Calculated properties

Q: What does PBEsol give for intermetallic BaPtZn₃(010) (space group Cmc2₁, no. 36) (12.0 Å film)?
A: The density of electronic states g(E) within roughly 0.2 eV on either side of the Fermi level is 0.502 states/eV per atom.

Q: What does rev-vdW-DF2 give for NbSe₃ (niobium selenide) (space group P2₁/m, no. 11)?
A: The density of electronic states g(E) within roughly 0.4 eV on either side of the Fermi level is 0.353 states/eV per atom.

Q: What does r2SCAN give for intermetallic RuCoNi(010) (space group Pmm2, no. 25) (5.3 Å film) (remark: doubtful: it includes the strain energy of another functional's geometry)?
A: The surface formation energy is 2.77 J/m².

Q: What does r2SCAN give for intermetallic NbCu₂Ga (space group P4/mmm, no. 123)?
A: The volume per atom is 13.9 Å^3/atom.

Task: estimate the HSE06 result for ZrTiSi₄ (zirconium titanium silicide) (space group P1̄, no. 2).
Answer: density of electronic states g(E) within roughly 0.4 eV on either side of the Fermi level 0.203 states/eV per atom

Q: What does HSE06 give for a neutral vacancy on the tin sublattice (next to 4 S and 2 Te) in HfS₂SnTe₂ (space group Cm, no. 8) (36-atom cell) (remark: doubtful: the average over energy may be far from the value at the Fermi level itself, and can even change the other way)?
A: The density of electronic states g(E) within roughly 0.4 eV on either side of the Fermi level is 0.063 states/eV per atom.

Q: What does HSE06 give for neutral antisite silicon on the tin sublattice (next to 4 Si) in Ge₃Si₇Sn₂ (space group Pm, no. 6) (24-atom cell)?
A: The computed widest band gap in the vicinity of the Fermi level is 0.940 eV and the computed energy gap between occupied and unoccupied states is 0.940 eV.

Q: What does MACE-MPA-0+D3(BJ) (machine-learned potential) give for Sr2TiSnO6 (space group Fm-3m) (remark: doubtful: the cell and its end members may not have kept one structure)?
A: The ΔE_mix vs. Pm3̄m SrTiO₃ and Pm3̄m SrSnO₃ is -6.484 meV/atom.

Q: What does r2SCAN give for a (100) thin film of Sc₄Ga₂O (scandium gallium oxide) (about 8 Å thick (on the ordered crystal's own axes), with Y for the outermost Sc)?
A: The density of electronic states g(E) within roughly 0.2 eV on either side of the Fermi level is 0.607 states/eV per atom.

Q: What does r2SCAN give for a neutral vacancy on the palladium sublattice (next to 2 Fe and 10 Pd) in intermetallic FePd₇ (space group Fm3̄m, no. 225) (32-atom cell)?
A: The density of electronic states g(E) within roughly 0.4 eV on either side of the Fermi level is 0.981 states/eV per atom, the spin polarisation in the vicinity of the Fermi level is -47.74 %, the net spin magnetic moment per cell is 24.09 μ_B and the maximum spin magnetic moment on a single atom is 3.648 μ_B.

Q: What does HSE06 give for F₂IO₂Rb (space group Pca2₁, no. 29)?
A: The a-axis lattice constant is 8.705 Å, the b-axis length is 6.213 Å and the c lattice constant is 8.784 Å.
In experiments on F2IO2Rb (Pca21), a = 8.567 Å (on the paper's own axes).

Q: What does PBE0 give for a neutral vacancy on the tantalum sublattice in ZnTa₂N₄ (zinc tantalum nitride) (space group Fd3̄m, no. 227) (28-atom cell) (remark: doubtful: the moment doesn't fit the electron count, so bands are partly filled on this k-mesh)?
A: The computed widest band gap in the vicinity of the Fermi level is 0.217 eV, the computed energy gap between occupied and unoccupied states is 0.000 eV, the net spin magnetic moment per cell is 2.25 μ_B and the maximum spin magnetic moment on a single atom is 0.487 μ_B.

Task: estimate the r²SCAN+rVV10 result for AsCuOTh (space group P4/nmm, no. 129).
Answer: density of electronic states g(E) within roughly 0.2 eV on either side of the Fermi level 0.033 states/eV per atom

Task: estimate the MS1 result for Bi substituting for P in CdSnPAs (space group P1) (1 in 10) (remark: doubtful: it includes the strain energy of another functional's geometry).
Answer: substitutional energy 0.63 eV

Q: What does HSE06 give for a bromine atom occupying a chlorine lattice site (site 2 of 2) in KLaIn₂Cl₆ (potassium lanthanum indium chloride) (space group R3, no. 146) (1 in 18) (remark: doubtful: it includes the strain energy of another functional's geometry)?
A: The substitutional energy is 0.34 eV.

Task: estimate the HISS result for neutral antisite aluminum on the arsenic sublattice in AlAsSe₃ (space group C2/m, no. 12) (30-atom cell).
Answer: computed widest band gap in the vicinity of the Fermi level 2.001 eV and computed energy gap between occupied and unoccupied states 2.001 eV